LDA+U gives CdK2Cl2Br2 (I4/mmm, tetragonal) a volume of 29 Å³ per atom.
DFT-PBEsol predicts that Mn2Ni2PdCu (I4/mmm) (I4/mmm order with 67% unlike pairs) has a volume of 12 Å³ per atom.
Experiment gives unstrained Al2Se3 (Cc) a volume of 24.63 Å³/atom (diffraction). DFT (r2SCAN) predicts that dialuminum triselenide (Pna21, orthorhombic) (-1.6% axial strain in the [100] direction) has a volume of 22 Å³ per atom.
DFT-PBEsol gives SnAuSb (P213, cubic) a volume of 24 Å³ per atom.
DFT (r2SCAN) gives Ta3Sr4NaO12 (Im-3m, cubic) a volume of 13 Å³ per atom.
MS0 gives HfAgSi2 (P4/nmm) a volume of 16 Å³ per atom.
OFR2 gives inverse Heusler CoMn2Si (remark: doubtful) a volume of 11 Å³ per atom.
DFT (r2SCAN) gives PbHg2STe2 (P3m1) a volume of 34 Å³ per atom.